| Crystal | Space group | Case | Functional | Remark | Result | observed |
|---|---|---|---|---|---|---|
| ZnSn₃O₄ | P4mm | - | rVV10 | - | computed band gap 1.24 eV | - |
| Li2IrS3 | C2/m | - | PBEsol | - | mean distance from the S site to its 4 nearest neighbours 2.426 Å | - |
| Mg2SnSiO6 | R3 | - | MACE-MPA-0 (machine-learned potential) | - | bulk modulus 155 GPa | - |
| HgPbSe₂ | R3m | - | GW (G₀W₀@PBE) | - | computed band gap 0.91 eV | - |
| Ta₂YLaO₈ | P2 | uniaxial strain ∥ [010]: +0.5% | PBE | - | computed smallest direct gap 4.208 eV | - |
| NiPt2 | Fm-3m | - | PW91 | - | computed band gap 0.00 eV | - |
| strontium titanium trioxide | P4mm | at p = 5 GPa | rigid-ion Morse (force field) | - | volume 11.7 Å³/atom | SrTiO3 (Pm-3m) at ambient pressure: volume 11.85 Å³/atom (diffraction) |
| C40 chromium disilicide | - | - | PBE | - | volume 11.9 Å³/atom | volume 12.02 Å³/atom (diffraction) |
| CuCo | Cmmm | - | PBEsol | - | computed band gap 0.00 eV | - |
| Zn₄Te₂SSe | Amm2 | at p = 4 GPa | PBEsol | - | hole mass (harmonic mean over directions) 0.220 m_e | - |
| Cd₃Y | Fm3̄m | at p = 4 GPa | optB88-vdW | - | density of states within about 0.2 eV of the Fermi level 0.330 states/eV per atom; mean Fermi velocity 8.253 10⁵ m/s | - |
| Sn₂PbSSe₂ | P3̄m1 | - | PBEsol | - | lowest optical phonon at the zone centre (negative if imaginary) 39.78 cm⁻¹ | - |
| W3MoSe5Te3 | P3m1 | +4.5% shear strain between [11-20] and [0001] | HSE06@PBE | - | computed band gap 1.09 eV | - |
| Hf₂CN | R3̄m | uniaxial strain ∥ [0001]: +1% | vdW-DF-cx | - | computed band gap 0.00 eV | - |
| vacancy-ordered double perovskite Rb2HfCl6 | Fm-3m | - | r2SCAN | - | volume 29.4 Å³/atom | - |
| W3MoSe8 | Pmm2 | -2% biaxial strain in the (010) plane | PBE+D3(BJ) | - | lattice constant a 3.212 Å; lattice constant b 12.86 Å; lattice constant c 5.563 Å; density 9.246 g/cm³; mean distance to the nearest neighbour 2.520 Å; shortest distance from Mo to its first shell of neighbours 2.515 Å | - |
| SnC | P3m1 | - | r2SCAN+rVV10 | - | computed band gap 1.06 eV | - |
| NiSc₃C₄ | Immm | - | optB86b-vdW | - | density of states within about 0.2 eV of the Fermi level 0.269 states/eV per atom | - |
| TaScBa₂O₆ | P4/mmm | (110) in-plane biaxial strain of +1% | PBE | - | lowest optical phonon at the zone centre (negative if imaginary) -133.2 cm⁻¹ | - |
| MnCu₂Br₆ | - | ultrathin sheet | PBE | - | mean distance to the nearest neighbour 2.373 Å; height between the outermost atoms 2.981 Å; lattice constant a 6.716 Å; mean distance from the Mn site to its 6 nearest neighbours 2.515 Å | - |
| SnY₂MgS₆ | P6̄m2 | - | PBE | - | lattice constant a 4.407 Å; lattice constant c 14.64 Å; density 3.461 g/cm³; mean distance to the nearest neighbour 2.542 Å | - |
| MnZn | Pm-3m | - | r2SCAN | doubtful | volume 14.4 Å³/atom | volume 14.47 Å³/atom (diffraction) |
| SnAg₂Li | P4/mmm | - | PBE+D3 | - | density of states within about 0.4 eV of the Fermi level 0.311 states/eV per atom | - |
| germanium(II) sulfide | - | ultrathin sheet, in-plane εxx = εyy = +0.75% | r2SCAN | - | computed smallest direct gap 2.268 eV | - |